Calculated properties

Li3Zn (Fm-3m) was studied in hybrid DFT (HSE06), where its average volume per atom equals 16.7 Å³/atom.
Zn3STe2 (C222) was studied in Stillinger-Weber (force field) (remark: doubtful: it relaxed to a cell whose proportions differ from the given one's by over 8%), where its average volume per atom equals 23.9 Å³/atom.
Within DFT (r2SCAN), Sr3Mg2Sb4 (C2/m) is found to have an average volume per atom of 32.2 Å³/atom.
Within hybrid DFT (HSE06), Y3Cu4Ge4 (Immm) (+3% uniaxial strain along [001]) is found to have an average volume per atom of 18.0 Å³/atom.
LiZrRhGe (F-43m) was studied in vdW-DF-C09, where its average volume per atom equals 15.0 Å³/atom.
Within PET-OMat-S (machine-learned potential), MgCd3Hg2Te6 (C2) is found to have an average volume per atom of 36.2 Å³/atom.
Within PET-OMAD-S (machine-learned potential), PbSi6CGe6 (Cm) ((001) in-plane biaxial strain of -1%) is found to have an average volume per atom of 19.9 Å³/atom.
LuPdAl (Pnma) (uniaxial strain ∥ [001]: -3%) was studied in hybrid DFT (HSE06), where its average volume per atom equals 19.0 Å³/atom.
Within DFT-PBEsol, HfNbCoSi2 (C2/m) ((010) in-plane biaxial strain of +3%) is found to have an average volume per atom of 14.9 Å³/atom.
Fe7Pd9 (I4/mmm) was studied in DFT (r2SCAN) (remark: not the ground state), where its average volume per atom equals 14.1 Å³/atom.
Within DFT-PBEsol, In2Sb2Se3Te3 (Imm2) (remark: doubtful: it relaxed to a cell whose proportions differ from the given one's by over 8%) is found to have an average volume per atom of 27.4 Å³/atom.
In experiments on ZnS (4-layer polytype, P63mc), the volume is 19.81 Å³/atom (diffraction). ZnS (Cmcm) was studied in vdW-DF-C09, where its average volume per atom equals 17.9 Å³/atom.
RbRuO2 (C2/c) (at a pressure of 1.5 GPa) was studied in MACE-MPA-0 (machine-learned potential) (remark: doubtful: it relaxed to a cell whose proportions differ from the given one's by over 8%), where its average volume per atom equals 20.1 Å³/atom.
In the lab, LiNbO3 (R3c) shows a volume of 10.62 Å³/atom (293 K, diffraction). Within MN15, LiNbO3 (R3m) is found to have an average volume per atom of 12.0 Å³/atom.
FePt2B (Pnma) was studied in PET-OMat-S (machine-learned potential), where its average volume per atom equals 12.5 Å³/atom.
Within DFT (r2SCAN), Sc6AlGaO (P42/mmc) is found to have an average volume per atom of 18.8 Å³/atom.
Mn7Co (I4/mmm) was studied in SevenNet-0 (machine-learned potential), where its average volume per atom equals 10.8 Å³/atom.
SrSbO3 (C2/m) was studied in SevenNet-l3i5 (machine-learned potential), where its average volume per atom equals 14.8 Å³/atom.
Cd6ZnS2Se5 (R3m) ((0001) in-plane biaxial strain of -3.6%) was studied in PET-OMat-S (machine-learned potential), where its average volume per atom equals 26.7 Å³/atom.
Ti12CO3N2 (Cmm2) (at a pressure of 7.5 GPa) was studied in DFT-PBEsol, where its average volume per atom equals 11.7 Å³/atom.
Within DFT-PBEsol, Pt4Cu5Al3 (P3m1) is found to have an average volume per atom of 13.3 Å³/atom.
When BaSi2 (Pnma) is measured, the volume is 29.03 Å³/atom (diffraction). orthorhombic BaSi2 was studied in DFT-PBEsol, where its average volume per atom equals 27.7 Å³/atom.
Within PET-OMat-S+D3(BJ) (machine-learned potential), Cu2CdSiTe4 (Fmm2) is found to have an average volume per atom of 27.4 Å³/atom.
Fe2Ni (Immm) (+1% biaxial strain in the (010) plane) was studied in MEAM (force field) (remark: doubtful: it relaxed to a cell whose proportions differ from the given one's by over 8%), where its average volume per atom equals 11.8 Å³/atom.